Simulation summary

According to DFT (LDA), Cu2CoI4 (I-42m) has a magnetization M of 0.00 μ_B/atom. According to r2SCAN+SOC, AgCuZnSiSe4 (I-4) (+1% biaxial strain in the (100) plane, other dimensions held) has a theoretical minimum direct band gap of 0.619 eV. At the EAM (force field) level, TiMo7 (Cmmm) shows a compression modulus of 233 GPa. At the PET-OMat-S (machine-learned potential) level, NaInS2 (R3m) shows a ΔHf of -0.85 eV per atom. When unstrained RbAg3Te2 (C2/m) is measured, the volume is 28.47 Å³/atom (diffraction). According to DFT (LDA), RbAg3Te2 (P-3m1) (+1.6% biaxial strain in the (0001) plane) (remark: doubtful: it relaxed to a cell whose proportions differ from the given one's by over 8%) has a mean atomic volume of 31.0 A^3/atom. At the MACE-MPA-0 (machine-learned potential) level, Y2CuGa (P4/mmm) shows a mean atomic volume of 22.2 A^3/atom. According to MACE-MPA-0+D3(BJ) (machine-learned potential), NaLa2TaS3O3 (Pc) has a ΔHf of -2.50 eV per atom. At the DFT-r2SCAN level, MgNiSi (P4/nmm) shows a lowest zone-center optical phonon frequency (negative if imaginary) of 168.2 cm^-1.